EuCd2 in Imma / GGA-PBEsol / D(E) averaged from about 0.4 eV below to about 0.4 eV above E_F 2.084 states/eV per atom / spin polarization near the Fermi level 73.46 % / G_H 22.35 GPa / Young's modulus E in the Hill approximation 56.49 GPa / max. atomic spin moment m_s 6.877 μ_B / Poisson's ratio (Hill) 0.264
Sn4S5Te3 in P3m1, -2% uniaxial strain along [1-100] / r2SCAN+D3(BJ) / D(E) averaged from about 0.4 eV below to about 0.4 eV above E_F 0.252 states/eV per atom / energy relative to the unstrained structure 1.934 meV/atom / σ_uniaxial (tensile > 0) -1.341 GPa
Y4SnPTe2 in Imma, orthorhombic, C2/m-ordered, unlike-pair fraction 62% / r²SCAN / D(E) averaged from about 0.4 eV below to about 0.4 eV above E_F 0.262 states/eV per atom / energy relative to the P2/m ordering with 46% unlike pairs 74.37 meV/atom
Ca3W2N6 in I4/mmm, tetragonal, under biaxial strain of +2% in the (001) plane, other dimensions fixed / HSE / D(E) averaged from about 0.4 eV below to about 0.4 eV above E_F 0.050 states/eV per atom
TiRu6Ge6 in P6/mmm, on the lattice of TiCo6Ge6 / r²SCAN / D(E) averaged from about 0.4 eV below to about 0.4 eV above E_F 0.686 states/eV per atom / spin polarization near the Fermi level -0.72 % / max. atomic spin moment m_s 0.775 μ_B
Ir2CoPdSi2 in P3m1, trigonal / SOGGA / D(E) averaged from about 0.4 eV below to about 0.4 eV above E_F 0.642 states/eV per atom / spin polarization near the Fermi level -24.35 % / max. atomic spin moment m_s 1.036 μ_B
IrNi3Ti6Al2 in P3m1, trigonal / GGA-PBEsol / D(E) averaged from about 0.4 eV below to about 0.4 eV above E_F 0.950 states/eV per atom / spin polarization near the Fermi level 3.69 % / max. atomic spin moment m_s 0.212 μ_B
Os2PO5 in I41/amd, -3% uniaxial strain along [001], other dimensions held / r²SCAN / D(E) averaged from about 0.4 eV below to about 0.4 eV above E_F 0.103 states/eV per atom / σ_uniaxial (tensile > 0) -7.122 GPa
ordered Zr0.5Ti0.5TaNb2Ge2 in Pmm2, orthorhombic / GGA-PBEsol / D(E) averaged from about 0.4 eV below to about 0.4 eV above E_F 0.513 states/eV per atom
PtAg15 in P-6m2, hexagonal / HSE / D(E) averaged from about 0.4 eV below to about 0.4 eV above E_F 0.252 states/eV per atom
CoCN2 (cobalt cyanamide) in P6_3/mmc, hexagonal / OFR2 / D(E) averaged from about 0.4 eV below to about 0.4 eV above E_F 0.357 states/eV per atom
AuZnAs in P-43m, cubic / GGA-PBEsol (remark: doubtful) / D(E) averaged from about 0.4 eV below to about 0.4 eV above E_F 0.445 states/eV per atom / E − E(F-43m ordering) 43.37 meV/atom
Pt8Cu3AgGa4 in Immm, orthorhombic / MS-B86bl / D(E) averaged from about 0.4 eV below to about 0.4 eV above E_F 0.267 states/eV per atom
Ba2MnNbO6 in Fm-3m, cubic, ferromagnetic configuration / r²SCAN / D(E) averaged from about 0.4 eV below to about 0.4 eV above E_F 0.166 states/eV per atom / spin polarization near the Fermi level 99.99 % / max. atomic spin moment m_s 3.776 μ_B
Zr4Si5Ge3 in Cm / rMS-RPBEl / D(E) averaged from about 0.4 eV below to about 0.4 eV above E_F 0.296 states/eV per atom
Ba6Cu5O15 in R32, rhombohedral / TASK / D(E) averaged from about 0.4 eV below to about 0.4 eV above E_F 0.468 states/eV per atom / spin polarization near the Fermi level 60.07 % / max. atomic spin moment m_s 0.775 μ_B
RuCo3Si8 in Cmmm, orthorhombic / r2SCAN+rVV10 / D(E) averaged from about 0.4 eV below to about 0.4 eV above E_F 0.383 states/eV per atom
Ti2Nb2CoAl7 in Imm2 / GGA-PBEsol / D(E) averaged from about 0.4 eV below to about 0.4 eV above E_F 0.623 states/eV per atom / spin polarization near the Fermi level -1.43 % / max. atomic spin moment m_s 0.564 μ_B
Ba2Mg4CoPt in Pm / SOGGA11 / D(E) averaged from about 0.4 eV below to about 0.4 eV above E_F 0.878 states/eV per atom / spin polarization near the Fermi level -27.40 % / max. atomic spin moment m_s 0.848 μ_B
Zr3Ni4Si3Ge in Imm2 / GGA-PBEsol / D(E) averaged from about 0.4 eV below to about 0.4 eV above E_F 0.410 states/eV per atom
IrWO4 in I41md / AM05 / D(E) averaged from about 0.4 eV below to about 0.4 eV above E_F 0.465 states/eV per atom
CoNiPt2 in Pmm2 / WC / D(E) averaged from about 0.4 eV below to about 0.4 eV above E_F 1.279 states/eV per atom / spin polarization near the Fermi level -39.96 % / max. atomic spin moment m_s 1.928 μ_B
Mo2ZnO4 in Fd-3m / mBEEF / D(E) averaged from about 0.4 eV below to about 0.4 eV above E_F 0.497 states/eV per atom
PtSe2 (platinum(IV) selenide) in Pa-3, cubic / r2SCAN+rVV10 / D(E) averaged from about 0.4 eV below to about 0.4 eV above E_F 0.588 states/eV per atom
USb2 (uranium diantimonide) in P4/nmm, tetragonal, uniaxial [100] strain of +1.5% / WC / D(E) averaged from about 0.4 eV below to about 0.4 eV above E_F 2.144 states/eV per atom / max. atomic spin moment m_s 1.789 μ_B [measured: unstrained USb2 (P4/nmm): ordered moment = 1.88 μB (for U)]
FePbTeO6 in P-31m, trigonal / mBEEF / D(E) averaged from about 0.4 eV below to about 0.4 eV above E_F 0.240 states/eV per atom / spin polarization near the Fermi level -72.87 % / max. atomic spin moment m_s 1.893 μ_B
Ru4Co2NiAl7 in C2/m, monoclinic / HISS / D(E) averaged from about 0.4 eV below to about 0.4 eV above E_F 0.198 states/eV per atom
TiWAl10 in P312, trigonal / HSE / D(E) averaged from about 0.4 eV below to about 0.4 eV above E_F 0.265 states/eV per atom / spin polarization near the Fermi level -39.42 % / G_H 76.02 GPa / Young's modulus E in the Hill approximation 187.2 GPa / elastic modulus C11 204.6 GPa / elastic modulus C12 79.18 GPa
Hf4GaS8 in F-43m, cubic, in the unit cell of Ti4GaS8 / MS0 / D(E) averaged from about 0.4 eV below to about 0.4 eV above E_F 0.327 states/eV per atom
SnMo3Se2Te6 in P3m1, trigonal / r2SCAN+rVV10 / D(E) averaged from about 0.4 eV below to about 0.4 eV above E_F 0.208 states/eV per atom
La3TiSb5 in P6_3/mcm, hexagonal / vdW-DF2 (remark: doubtful) / D(E) averaged from about 0.4 eV below to about 0.4 eV above E_F 0.454 states/eV per atom
Pb2Bi2Te5 in P-3m1, trigonal / rev-vdW-DF2 / D(E) averaged from about 0.4 eV below to about 0.4 eV above E_F 0.403 states/eV per atom